At the HSE06 level, a 2D slab of CdH2O2 shows a computed E_g^dir of 3.789 eV.
According to HSE06@PBE, a sheet of In4Se3S has a computed band-gap energy of 2.27 eV.
Experiment gives InN (F-43m) a highest zone-centre phonon of 457 cm⁻¹ (film, Raman scattering). According to r2SCAN, rock salt indium nitride in #225 (+1.5% uniaxial strain parallel to [001]) (remark: without LO-TO splitting) has a highest Γ-point phonon frequency of 302 1/cm.
At the r²SCAN+rVV10 level, a 2D slab of GeSb2S4 (uniaxial strain of +2.4% in the sheet plane, transverse to the shortest primitive vector) (remark: doubtful) shows an EA of 5.07 eV.